{"compound": "Sr3CaO4", "space_group": "P-43m, No. 215", "method": "r2SCAN+D4", "mean electronic relative permittivity": 3.151, "long-wavelength refractive index (mean over directions)": 1.775, "birefringence (extraordinary less ordinary index)": 0.000}
{"compound": "SrTiO3", "space_group": "Imma", "expt.": "SrTiO3 (Pm-3m): electronic permittivity 5.8 (powder, infrared reflectivity fit), refractive index 2.409 (single crystal, at 589 nm, Verneuil boule)", "method": "r2SCAN", "mean electronic relative permittivity": 5.645, "long-wavelength refractive index (mean over directions)": 2.376}
{"compound": "Be2Zn2SeS3", "space_group": "Cm, No. 8", "method": "PBEsol", "mean electronic relative permittivity": 5.979, "long-wavelength refractive index (mean over directions)": 2.445}
{"compound": "Ag2SiS3", "space_group": "Cmc21, No. 36", "method": "PBEsol", "mean electronic relative permittivity": 7.496, "long-wavelength refractive index (mean over directions)": 2.738}
{"compound": "BaHN", "space_group": "I4mm, No. 107", "method": "PBEsol+D3(BJ)", "mean electronic relative permittivity": 5.094, "long-wavelength refractive index (mean over directions)": 2.257, "birefringence (extraordinary less ordinary index)": -0.134}
{"compound": "α-zinc diphosphide", "space_group": "P43212, No. 96", "system": "ε = -2.25% along [001], all other strain components zero", "expt.": "unstrained ZnP2 (P41212): refractive index 3.28 (single crystal, at 632.8 nm, in the basal plane, 293 K)", "method": "PBEsol", "remark": "doubtful", "mean electronic relative permittivity": 10.39, "long-wavelength refractive index (mean over directions)": 3.223}
{"compound": "RbKCaSnO4", "space_group": "P2/m, No. 10", "method": "PBEsol", "mean electronic relative permittivity": 3.743, "long-wavelength refractive index (mean over directions)": 1.935}
{"compound": "vacancy-ordered double perovskite cesium hexachlorohafnate", "method": "r2SCAN", "mean electronic relative permittivity": 2.752, "long-wavelength refractive index (mean over directions)": 1.659, "birefringence (extraordinary less ordinary index)": 0.000}
{"compound": "PbZn3Se2Te2", "space_group": "R3m", "method": "PBEsol", "remark": "doubtful", "mean electronic relative permittivity": 9.833, "long-wavelength refractive index (mean over directions)": 3.136}
{"compound": "SrCaAl4O8", "space_group": "Pm, No. 6", "method": "r2SCAN", "mean electronic relative permittivity": 3.102, "long-wavelength refractive index (mean over directions)": 1.761}
{"compound": "Hf2GeN4", "space_group": "I-42d, No. 122", "method": "r2SCAN+D3(BJ)", "mean electronic relative permittivity": 6.891, "long-wavelength refractive index (mean over directions)": 2.625, "birefringence (extraordinary less ordinary index)": 0.097}
{"compound": "LiTaIrAl", "space_group": "F-43m, No. 216", "system": "at p = 12 GPa", "method": "PBEsol+D3(BJ)-ATM", "remark": "doubtful", "mean electronic relative permittivity": 20.92, "long-wavelength refractive index (mean over directions)": 4.574}
{"compound": "ScPOTeSe2", "space_group": "P1", "method": "PBEsol", "remark": "doubtful", "mean electronic relative permittivity": 9.052, "long-wavelength refractive index (mean over directions)": 3.009}
{"compound": "Sn3PbF4Br4", "space_group": "Cm, No. 8", "method": "SOGGA", "mean electronic relative permittivity": 5.505, "long-wavelength refractive index (mean over directions)": 2.346}
{"compound": "K2NaLiTe2", "space_group": "P-4m2, No. 115", "method": "AK13", "mean electronic relative permittivity": 3.364, "long-wavelength refractive index (mean over directions)": 1.834, "birefringence (extraordinary less ordinary index)": -0.037}
{"compound": "ZrGe2O6", "space_group": "P-31m, No. 162", "system": "[11-20]–[0001] shear strain: +2.25%", "method": "LDA", "mean electronic relative permittivity": 4.610, "long-wavelength refractive index (mean over directions)": 2.147}
{"compound": "Cd2HgZn3S6", "space_group": "P3m1, No. 156", "method": "EV93", "mean electronic relative permittivity": 5.713, "long-wavelength refractive index (mean over directions)": 2.390}
{"compound": "LiTlCl2", "space_group": "Cmcm, No. 63", "system": "(010) in-plane biaxial strain of +3%", "method": "SOGGA", "mean electronic relative permittivity": 3.616, "long-wavelength refractive index (mean over directions)": 1.901}
{"compound": "CaCdSn2P4", "space_group": "I-4, No. 82", "method": "PBEsol", "remark": "doubtful", "mean electronic relative permittivity": 10.61, "long-wavelength refractive index (mean over directions)": 3.257}
{"compound": "KRbSrCd2S4", "space_group": "Cm", "method": "PBEsol", "mean electronic relative permittivity": 4.581, "long-wavelength refractive index (mean over directions)": 2.140}
{"compound": "Cs2K2OI2", "space_group": "I4/mmm, No. 139", "method": "LDA", "mean electronic relative permittivity": 3.162, "long-wavelength refractive index (mean over directions)": 1.778}
{"compound": "RbAlBr6", "space_group": "P1", "method": "r2SCAN+D3(BJ)-ATM", "mean electronic relative permittivity": 2.771, "long-wavelength refractive index (mean over directions)": 1.665}
{"compound": "YBiS3", "space_group": "P21/m, No. 11", "method": "PBEsol", "remark": "doubtful", "mean electronic relative permittivity": 10.16, "long-wavelength refractive index (mean over directions)": 3.187}
{"compound": "lithium tantalate", "space_group": "P-1, No. 2", "expt.": "LiTaO3 (R3c): electronic permittivity 4.53 (single crystal, along c, 300 K, infrared reflectivity fit), refractive index 2.175 (single crystal, at 589 nm)", "method": "r2SCAN", "mean electronic relative permittivity": 3.608, "long-wavelength refractive index (mean over directions)": 1.899}